Calculated properties

According to revPBE+SOC, ordered Hf0.25Ti0.75N in Cmmm, #65 has a density of states within about 0.4 eV of the Fermi energy of 0.417 states/eV per atom. According to optB86b-vdW, a substitutional Al atom (Al_Ge) in Ge (germanium) in Ia-3, #206 (1 in 32) has a density of states within about 0.4 eV of the Fermi energy of 0.174 states/eV per atom. According to WC, Ti2CuAl in Cmmm, #65 has a density of states within about 0.4 eV of the Fermi energy of 0.971 states/eV per atom. According to GGA-PBE, Ni (nickel) in Fm-3m, #225 has a density of states within about 0.4 eV of the Fermi energy of 1.548 states/eV per atom, a spin polarization around the Fermi energy of -68.82 %, a highest spin moment of any atom of 0.649 μB, a ħω_p (directional average) of 6.991 eV and a ⟨ρλ⟩ (orientational average) of 4.164 10⁻¹⁶ Ω m². In experiments on Ni (Fm-3m), the ordered moment is 0.6 μB (for Ni, reduced to saturation at 0 K) and the plasma energy is 4.9 eV. In experiments on Ni (Fm-3m), the product of resistivity and mean free path is 18.3 10⁻¹⁶ Ω m² (film, 295 K, by Fuchs' model, Fuchs-Sondheimer fit of resistivity against thickness). According to GGA-PBE, Zr substituting for Hf in HfMoCN in P3m1 (1 in 9) has a density of states within about 0.4 eV of the Fermi energy of 0.375 states/eV per atom. At the WC level, Fe4Pt5Ni7 in Cmm2, #35 shows a density of states within about 0.4 eV of the Fermi energy of 0.939 states/eV per atom, a spin polarization around the Fermi energy of -45.76 % and a highest spin moment of any atom of 3.026 μB. According to DFT-LDA, BaCaTiNbO6 in P4mm has a density of states within about 0.4 eV of the Fermi energy of 0.211 states/eV per atom. According to r²SCAN, a neutral Cr-site vacancy (V_Cr) in HfNbCrN3 in P3m1, #156 (24-atom cell) has a density of states within about 0.4 eV of the Fermi energy of 0.200 states/eV per atom. At the r²SCAN level, Co3NiSi8 in Pm-3m, #221 shows a density of states within about 0.4 eV of the Fermi energy of 0.264 states/eV per atom. According to optB86b-vdW, WTiGe2 in Pmm2, #25 has a density of states within about 0.4 eV of the Fermi energy of 0.488 states/eV per atom. At the LAK level, Ti replacing Nb (Ti_Nb) (site 2 of 2) in Nb3Sb in P4_2/mmc, #131 (under -1.6% of biaxial strain in the (001) plane, 16.7% Ti) (remark: doubtful) shows a density of states within about 0.4 eV of the Fermi energy of 0.699 states/eV per atom. According to rev-vdW-DF2, P replacing Ge (P_Ge) (site 5 of 7) in Ge7C in P3m1, #156 (1 in 28) has a density of states within about 0.4 eV of the Fermi energy of 0.157 states/eV per atom.